r²SCAN gives Mg2MnN3 (space group Cmc2_1) a bulk elastic modulus of 114 GPa.
r²SCAN gives A-site-ordered perovskite NaCu3Ru4O12 a volume of 10 Å³ per atom. In experiments on NaCu3Ru4O12 (Im-3), the volume is 10.16 Å³/atom (diffraction).
r2SCAN+rVV10 gives Pb2ThO4 (space group I4/mmm) a shear modulus of elasticity of 36 GPa and an E of 88 GPa.
GGA-PBE gives BaFeNiAs2 (space group P4/nmm) a total magnetic moment per atom of 0.0 μB/atom.
r²SCAN predicts that LiV3O6 (space group P-1) has a total magnetic moment per atom of 0.4 μB/atom.
an optimally tuned hybrid (PBE-based) gives BaZn(CO3)2 (space group P2_12_12_1) a tuned short-range Fock exchange fraction α of 34.9 % and a spatial spread of the Wannier orbital on which the hybrid functional is tuned of 1.90 Å².
GGA-PBE gives inverse perovskite Lu3InN an E_f of -1.0 eV/atom.
PBE0 predicts that KMgH9C2O10 (space group P-1) has a calculated minimum direct band gap of 7.59 eV, a density of 1.96 g/cc and a decomposition energy (negative if stable) of 11 meV atom⁻¹.